{"compound": "Zn3CdAs4O14", "space_group": "P1", "method": "DFT (r2SCAN)", "orientationally averaged effective hole mass (harmonic average) [m_e]": 1.546, "maximum phonon frequency at Γ (simulation cell) [cm^-1]": 952.6}
{"compound": "Li2Ge4Sb5As", "space_group": "Cm, #8", "method": "r2SCAN+SOC", "density of states within about 0.4 eV of the Fermi energy [states/eV per atom]": 0.107}
{"compound": "Ga2Al4P3As3", "space_group": "P3m1, #156", "method": "PET-MAD-S 1.6 (machine-learned potential)", "G_VRH [GPa]": 44.21, "modulus of elasticity (Hill average) [GPa]": 110.5, "second-order elastic constant C11 [GPa]": 138.4, "second-order elastic constant C12 [GPa]": 48.77, "second-order elastic constant C13 [GPa]": 31.64, "second-order elastic constant C33 [GPa]": 163.1}
{"compound": "RhPt2Sn", "space_group": "P4/mmm", "method": "rev-vdW-DF2", "density of states within about 0.2 eV of the Fermi energy [states/eV per atom]": 0.623, "average electron speed at the Fermi level [10⁵ m/s]": 3.001}
{"compound": "VCrIr3Mn3", "space_group": "P-6m2, #187", "system": "+2% uniaxial deformation along [11-20], cell otherwise fixed", "method": "SevenNet-l3i5 (machine-learned potential)", "strain energy E_s [meV atom⁻¹]": 3.804, "σ_uniaxial (tensile > 0) [GPa]": 4.493}
{"compound": "SrSnSSe", "space_group": "Pmm2", "method": "PET-OMat-S (machine-learned potential)", "formation energy per atom [eV per atom]": -1.3}
{"compound": "HfTiVN3", "space_group": "P3m1, #156", "method": "DFT (r2SCAN)", "lowest q = 0 optical phonon frequency ν_opt (minus sign if imaginary) [cm^-1]": 135.5}
{"compound": "B6N2P2SbAs", "space_group": "P1, #1", "method": "DFT-PBEsol", "K_0 [GPa]": 145}
{"compound": "chalcopyrite lithium indium ditelluride", "system": "(110) in-plane biaxial strain of +0.8%", "method": "DFT-PBEsol", "cell volume per atom [Å3/atom]": 33}
{"compound": "lithium niobate-type magnesium titanium trioxide", "system": "uniaxial strain ε = -1.5% along [0001]", "observed": "unstrained MgTiO3 (R-3): volume = 10.25 Å³/atom (diffraction)", "method": "rigid-ion Morse (force field)", "cell volume per atom [Å3/atom]": 10}
{"compound": "scheelite-type yttrium vanadate", "observed": "YVO4 (I41/amd): band gap = 3.8 eV", "method": "N12-SX", "calculated minimum direct band gap [eV]": 4.410}
{"compound": "Zr2Al", "space_group": "I4/mcm, #140", "system": "fixed Zr2Si cell", "method": "r2SCAN+rVV10", "density of states within about 0.2 eV of the Fermi energy [states/eV per atom]": 0.926}
{"compound": "ScAgZnAl", "space_group": "F-43m, #216", "system": "biaxially strained by +3% in the (001) plane, cell otherwise fixed", "method": "DFT (r2SCAN)", "remark": "doubtful: the average over energy may be far from the value at the Fermi level itself, and can even change the other way", "density of states within about 0.2 eV of the Fermi energy [states/eV per atom]": 0.302}
{"compound": "Pb5Ge2Si3", "space_group": "Imm2", "method": "DFT (LDA)", "formation energy per atom [eV per atom]": 0.3}
{"compound": "Cu2ZnI4", "space_group": "I-42m, #121", "system": "uniaxial strain ε = +2% along [100]", "observed": "Cu2ZnI4 (I-42m): band gap = 3.1 eV (film, optical absorption)", "method": "evGW@r2SCAN", "calculated E_gap [eV]": 3.5}
{"compound": "MoRuAu", "space_group": "Fmm2, #42", "method": "DFT-PBEsol", "calculated E_gap [eV]": 0.0}